{"compound": "Cr7V3O16", "space_group": "P1", "method": "r²SCAN+U", "volume [Å³/atom]": 10}
{"compound": "B2O6TiZn", "space_group": "R-3, rhombohedral", "method": "r²SCAN", "volume [Å³/atom]": 9}
{"compound": "SrPtIn4", "space_group": "Cmcm", "method": "r²SCAN", "volume [Å³/atom]": 25}
{"compound": "Cl6Na2Tc", "space_group": "R-3, rhombohedral", "method": "r²SCAN+rVV10", "volume [Å³/atom]": 24}
{"compound": "Ni3SbO6", "space_group": "P1", "method": "r²SCAN+U", "volume [Å³/atom]": 10}
{"compound": "Li5Cr9O14", "space_group": "Pm", "method": "r²SCAN+U", "volume [Å³/atom]": 10}
{"compound": "SrZrO3", "space_group": "Cmcm", "observed": "SrZrO3 (Pnma): volume 13.79 Å³/atom (diffraction)", "method": "r²SCAN", "volume [Å³/atom]": 14}
{"compound": "Cl8ThTi", "space_group": "C2, monoclinic", "method": "r²SCAN+rVV10", "volume [Å³/atom]": 28}